ZrMoGe4 [P4/mmm]; DFT (PBEsol); V/N 16.2 Å³/atom
In3O [R-3m]; r2SCAN meta-GGA; V/N 21.5 Å³/atom
Sc2WB6 [Pbam]; r2SCAN meta-GGA; V/N 9.8 Å³/atom
BaB6O4N4 [C2/c]; HSE06 hybrid DFT; V/N 11.9 Å³/atom
Pr3Os [Pnma]; r2SCAN meta-GGA; V/N 30.4 Å³/atom
Ge9Si [Imm2]; r2SCAN meta-GGA; V/N 22.5 Å³/atom
aurostibite (AuSb2); r2SCAN meta-GGA; V/N 25.4 Å³/atom; vs measured: volume 24.60 Å³/atom (diffraction)
ZnSi6P2 [I4_1/amd]; r2SCAN meta-GGA; V/N 19.7 Å³/atom
Mg4ZnSeS4 [R3m]; HSE06 hybrid DFT; V/N 22.8 Å³/atom
GaAl2N3 [Cmc21]; r2SCAN meta-GGA; V/N 10.7 Å³/atom
Hf3Ti4GeO16 [P2/c]; r2SCAN meta-GGA; V/N 10.4 Å³/atom
Sr3CaY2MgSn5O18 [P2_1/m]; HSE06 hybrid DFT; V/N 12.5 Å³/atom